DFT results

We ran DFT-LDA on SnPbSi2Ge4 (Fmm2) ((001) in-plane biaxial strain of -4.5%, no out-of-plane cell relaxation) and found that its mean density of states in a window of roughly ±0.2 eV centred on EF is 0.039 states/eV per atom, its strain-induced change in total energy is 52.22 meV atom⁻¹ and its ⟨σ∥⟩ (tension positive) is -8.486 GPa.
When a 2D sheet of HfSnSe4 (at the lattice parameters of HfSnS4) is calculated with revPBE (remark: doubtful), the mean density of states in a window of roughly ±0.2 eV centred on EF is 0.189 states/eV per atom.
When rutile VO2 (P42/mnm) is calculated with DFT (PBEsol), the mean density of states in a window of roughly ±0.2 eV centred on EF is 0.503 states/eV per atom, the spin polarisation near the Fermi level is 83.05 % and the largest local spin magnetic moment μ_spin is 1.015 μB.
We ran r2SCAN meta-GGA on B2 CaTl (+2.25% [001]/[110] shear strain) and found that its mean density of states in a window of roughly ±0.2 eV centred on EF is 0.451 states/eV per atom, its average electron speed at the Fermi level is 10.00 10⁵ m/s, its strain-induced change in total energy is 1.473 meV atom⁻¹ and its shear stress σs is 0.730 GPa.
When NiAs-type titanium monosulfide (+2.25% (0001) biaxial strain) is calculated with DFT-LDA, the mean density of states in a window of roughly ±0.2 eV centred on EF is 0.689 states/eV per atom, the average electron speed at the Fermi level is 2.839 10⁵ m/s, the strain-induced change in total energy is 10.96 meV atom⁻¹ and the ⟨σ∥⟩ (tension positive) is 5.176 GPa.
When Ti3NiSi4 (Pm) (+1% (001) biaxial strain) is calculated with DFT (PBE), the mean density of states in a window of roughly ±0.2 eV centred on EF is 0.505 states/eV per atom, the strain-induced change in total energy is 1.046 meV atom⁻¹ and the ⟨σ∥⟩ (tension positive) is 1.077 GPa.
In experiments on unstrained FeB (Pnma), the ordered moment is 1.1 μB (for Fe, 4 K, magnetisation). When FeB (iron monoboride) (Pnma) (uniaxial strain ε = -1.5% along [100]) is calculated with DFT (PBE), the mean density of states in a window of roughly ±0.2 eV centred on EF is 0.788 states/eV per atom, the spin polarisation near the Fermi level is -77.57 % and the largest local spin magnetic moment μ_spin is 1.163 μB.
We ran DFT (PBEsol) on In2GaSb3 (P3m1) ((0001) in-plane biaxial strain of +3%, no out-of-plane cell relaxation) (remark: doubtful) and found that its mean density of states in a window of roughly ±0.2 eV centred on EF is 0.047 states/eV per atom and its strain-induced change in total energy is 17.91 meV atom⁻¹.
We ran r2SCAN meta-GGA on Ti5RuAlC3 (R3m) (uniaxial strain ε = +1% along [0001]) and found that its mean density of states in a window of roughly ±0.2 eV centred on EF is 0.431 states/eV per atom, its strain-induced change in total energy is 1.180 meV atom⁻¹ and its stress along the uniaxial loading direction (positive for tension) is 3.052 GPa.
We ran DFT (PBE) on fluorite-type AuGa2 and found that its mean density of states in a window of roughly ±0.2 eV centred on EF is 0.325 states/eV per atom and its average electron speed at the Fermi level is 11.32 10⁵ m/s.
We ran r2SCAN meta-GGA on Ti2W (Cmmm) and found that its mean density of states in a window of roughly ±0.2 eV centred on EF is 1.501 states/eV per atom.
We ran DFT (PBE) on La2TiMnS6 (Fm-3m) and found that its mean density of states in a window of roughly ±0.2 eV centred on EF is 0.433 states/eV per atom and its largest local spin magnetic moment μ_spin is 2.604 μB.
We ran WC on ordered Hf0.75Zr0.25N (Cmmm) and found that its mean density of states in a window of roughly ±0.2 eV centred on EF is 0.315 states/eV per atom.
When PbSiGe2 (P-4m2) (uniaxial strain ε = +0.5% along [110]) is calculated with AM05 (remark: doubtful), the mean density of states in a window of roughly ±0.2 eV centred on EF is 0.095 states/eV per atom.
We ran revPBE on Rh3Cu3Al2 (R-3m) and found that its mean density of states in a window of roughly ±0.2 eV centred on EF is 0.726 states/eV per atom.
When CaPb2 (P63/mmc) (-3% biaxial strain in the (0001) plane, other dimensions held) is calculated with DFT (PBEsol), the mean density of states in a window of roughly ±0.2 eV centred on EF is 0.498 states/eV per atom, the strain-induced change in total energy is 23.45 meV atom⁻¹ and the ⟨σ∥⟩ (tension positive) is -4.130 GPa.
When RhCuCd4 (I422) (at the lattice parameters of RhAuCd4) is calculated with DFT (PBE) (remark: doubtful: the k-mesh, or the interpolation on it, may be too coarse), the mean density of states in a window of roughly ±0.2 eV centred on EF is 0.169 states/eV per atom.
Measurements on Na (Im-3m) find a shear modulus of 1.7 GPa (295 K, acoustic), a Young's modulus of 6.8 GPa (bcc, 298 K), a C11 of 7.39 GPa (single crystal, 299 K, low reliability) and a C12 of 6.33 GPa (bcc). We ran r2SCAN meta-GGA on Na (Im-3m) and found that its mean density of states in a window of roughly ±0.2 eV centred on EF is 0.443 states/eV per atom, its average electron speed at the Fermi level is 11.20 10⁵ m/s, its shear modulus (VRH average) is 2.86 GPa, its VRH Young's modulus is 7.64 GPa, its elastic stiffness constant C11 is 8.76 GPa and its elastic stiffness constant C12 is 7.18 GPa.
When cubic Laves phase ZrNi2 is calculated with DFT-LDA, the mean density of states in a window of roughly ±0.2 eV centred on EF is 1.020 states/eV per atom.
We ran rev-vdW-DF2 on a sheet of TiSnPTe2 and found that its mean density of states in a window of roughly ±0.2 eV centred on EF is 0.479 states/eV per atom.
We ran DFT (PBEsol) on SnPtCo2O4 (C2/m) (+0.8% (001) biaxial strain) and found that its mean density of states in a window of roughly ±0.2 eV centred on EF is 0.263 states/eV per atom and its ⟨σ∥⟩ (tension positive) is 2.882 GPa.
When Ta2Ru2RhCo3 (C2/m) is calculated with LDA (VWN), the mean density of states in a window of roughly ±0.2 eV centred on EF is 1.005 states/eV per atom.
When Ge5Si3C2 (R3m) (+3% biaxial strain in the (0001) plane) is calculated with DFT (PBE), the mean density of states in a window of roughly ±0.2 eV centred on EF is 0.082 states/eV per atom.
When ZrSnSe4 (C2/m) (+2% uniaxial strain along [001]) is calculated with r2SCAN+D3(BJ), the mean density of states in a window of roughly ±0.2 eV centred on EF is 0.172 states/eV per atom, the strain-induced change in total energy is 2.499 meV atom⁻¹ and the stress along the uniaxial loading direction (positive for tension) is 1.567 GPa.
When Ti2PdZn (P4/mmm) (-3% biaxial strain in the (001) plane, other dimensions held) is calculated with AM05, the mean density of states in a window of roughly ±0.2 eV centred on EF is 0.960 states/eV per atom and the average electron speed at the Fermi level is 2.772 10⁵ m/s.
We ran DFT (PBEsol) on Cu3PAs (P-6m2) (8 GPa) and found that its mean density of states in a window of roughly ±0.2 eV centred on EF is 0.705 states/eV per atom.
We ran DFT-LDA on CuSbF2Br2 (P4mm) (at the lattice parameters of CuSbF2Cl2) and found that its mean density of states in a window of roughly ±0.2 eV centred on EF is 0.091 states/eV per atom.
We ran r2SCAN meta-GGA on NbPI (P-6m2) and found that its mean density of states in a window of roughly ±0.2 eV centred on EF is 0.839 states/eV per atom.
We ran DFT (PBEsol) on In2AlAsSb2 (P3m1) (+0.8% biaxial strain in the (0001) plane) (remark: doubtful) and found that its mean density of states in a window of roughly ±0.2 eV centred on EF is 0.046 states/eV per atom.
When L10 PtZn is calculated with DFT (PBE), the mean density of states in a window of roughly ±0.2 eV centred on EF is 0.214 states/eV per atom and the average electron speed at the Fermi level is 11.73 10⁵ m/s.
When TiCu3O4 (P2/m) (1.5 GPa) is calculated with DFT (PBEsol), the mean density of states in a window of roughly ±0.2 eV centred on EF is 0.208 states/eV per atom, the spin polarisation near the Fermi level is -38.45 % and the largest local spin magnetic moment μ_spin is 0.501 μB.
When Ta5NbN3 (Cm) (+1% (001) biaxial strain) is calculated with DFT (PBE), the mean density of states in a window of roughly ±0.2 eV centred on EF is 0.370 states/eV per atom, the strain-induced change in total energy is 3.361 meV atom⁻¹ and the ⟨σ∥⟩ (tension positive) is 4.262 GPa.